Calculated properties

TiNbO4 in Pmma / r2SCAN / lattice constant a: 3.891 Å / lattice constant b: 6.147 Å / lattice constant c: 9.106 Å / density: 3.122 g/cm³ / mean distance to the nearest neighbour: 1.894 Å / shortest distance from Nb to its first shell of neighbours: 1.847 Å
Sn2PbSi5 in Pm / PBE / lattice constant a: 5.977 Å / lattice constant b: 4.201 Å / lattice constant c: 8.380 Å / density: 4.617 g/cm³ / mean distance to the nearest neighbour: 2.465 Å / β of the conventional cell: 90.30 °
CdSSe4 in Pmn2_1, uniaxial strain ε = +0.8% along [100] / r2SCAN+D3(BJ) / lattice constant a: 7.695 Å / lattice constant b: 7.156 Å / lattice constant c: 6.961 Å / density: 3.989 g/cm³ / mean distance to the nearest neighbour: 2.349 Å / shortest distance from Se to its first shell of neighbours: 2.136 Å
Tb2Co12P7 in P-6 / PBE / lattice constant a: 9.011 Å / lattice constant c: 3.589 Å
Cu2MnF4 in P4122 / PBE+U / lattice constant a: 6.916 Å / lattice constant c: 8.846 Å
SrPbHfTiO6 in Pmm2, -3.6% uniaxial strain along [100] / PBEsol / lattice constant a: 5.416 Å / lattice constant b: 5.685 Å / lattice constant c: 4.219 Å / density: 7.889 g/cm³ / mean distance to the nearest neighbour: 2.043 Å / shortest distance from Sr to its first shell of neighbours: 2.593 Å
ordered Ga0.75Al0.25P0.75As0.25 in R3m, +3% biaxial strain parallel to (0001) / PBEsol / lattice constant a: 4.004 Å / lattice constant c: 37.60 Å / density: 3.855 g/cm³ / mean distance to the nearest neighbour: 2.381 Å / shortest distance from As to its first shell of neighbours: 2.452 Å / longest distance from As to its first shell of neighbours: 2.454 Å
WSnO4 in Pnna, +1.2% biaxial strain in the (010) plane / r2SCAN / lattice constant a: 5.683 Å / lattice constant b: 11.68 Å / lattice constant c: 5.072 Å / density: 7.230 g/cm³ / mean distance to the nearest neighbour: 1.900 Å / shortest distance from Sn to its first shell of neighbours: 2.185 Å; vs experimental value: WSnO4 (Pnna): a = 5.627, b = 11.649, c = 4.997 Å (diffraction, on the paper's own axes)